Computed values

Experimentally, unstrained LaB6 (Pm-3m) has a Young's modulus of 400 GPa, a C11 of 453.3 GPa (single crystal, 300 K, sound velocity), a C12 of 18.2 GPa (single crystal, 300 K, sound velocity) and a C44 of 90.1 GPa (single crystal, 300 K, sound velocity). At the PBE level, LaB6 in Pm-3m (on the lattice of CaB6) shows a density of states within about 0.2 eV of the Fermi energy of 0.132 states/eV per atom, a G_Hill of 131.2 GPa, an E_Hill of 315.8 GPa, a second-order elastic constant C11 of 478.1 GPa, a second-order elastic constant C12 of 27.06 GPa and a second-order elastic constant C44 of 89.83 GPa.
At the BLYP level, Ba2PbZr3O9 in P4/mmm (external pressure of 5 GPa) shows a theoretical smallest valence-to-conduction band gap at the same k-point of 3.592 eV.
In the lab, ZnGeN2 (Pna21) shows a band gap of 3.2 eV. According to HSEsol, zinc germanium nitride (ZnGeN2) in R3m has a theoretical smallest valence-to-conduction band gap at the same k-point of 0.479 eV.
In experiments on TiCu (P4/nmm) at ambient pressure, the volume is 14.22 Å³/atom (diffraction). At the EAM (force field) level, B11 TiCu (external pressure of 1.5 GPa) shows an average volume per atom of 14.6 Å³/atom.
At the MACE-MPA-0 (machine-learned potential) level, Si4CGe3 in Amm2 (-0.5% axial strain in the [010] direction) shows an average volume per atom of 18.5 Å³/atom.
According to SevenNet-l3i5 (machine-learned potential), Co3Pt in Pm-3m (external pressure of 10 GPa) (remark: without LO-TO splitting) has a top zone-centre optical mode of 246 cm^-1.
At the LDA level, In2GaP2As in P-3m1 shows a lattice constant a of 3.782 angstrom, a lattice parameter c of 9.361 angstrom, a mass density of 6.245 g/cm3 and an average distance from each atom to its closest neighbor of 2.650 angstrom.
According to MACE-MPA-0 (machine-learned potential), A15 Ti3Ir in Pm-3n (-3% isotropic strain within the (111) plane) has an energy relative to the unstrained structure of 20.30 meV per atom and an average in-plane stress (σ_xx + σ_yy)/2 (tensile > 0) of -7.571 GPa.
At the PBE level, Y2Al2GeSi in C2/m (+1.5% isotropic strain within the (100) plane) shows an average volume per atom of 20.6 Å³/atom.
According to rVV10, SbNiS3 in C2/m (external pressure of 4.5 GPa) has a lattice constant a of 6.638 angstrom, a b lattice parameter of 10.58 angstrom, a lattice parameter c of 5.904 angstrom, a mass density of 4.842 g/cm3 and an average distance from each atom to its closest neighbor of 2.359 angstrom.
According to LAK, HfTi3N4 in P4/mmm has a total density of states (TDOS) at E_F of 0.417 states/eV per atom.
At the r2SCAN level, CsSb2Se6 in Fd-3m (external pressure of 4.5 GPa) shows a theoretical VBM–CBM gap of 0.00 eV.
As measured, CrN (Fm-3m) has a highest zone-centre phonon of 403 cm⁻¹ (film, 300 K, far-infrared ellipsometry). At the LAK level, rock-salt CrN in Fm-3m (remark: not the ground state; without LO-TO splitting) shows a top zone-centre optical mode of 134 cm^-1.
According to LDA, perovskite CaPdH3 in Pm-3m has a ΔH_f of -0.71 eV atom⁻¹.
According to PBE+D3, a freestanding sheet of InAsS4 (in-plane strain: +1%, biaxial) (remark: doubtful: the average over energy may be far from the value at the Fermi level itself, and can even change the other way) has a density of states within about 0.2 eV of the Fermi energy of 0.376 states/eV per atom.
According to PBEsol, InBa2NbO6 in P4/mmm has an average volume per atom of 14.3 Å³/atom.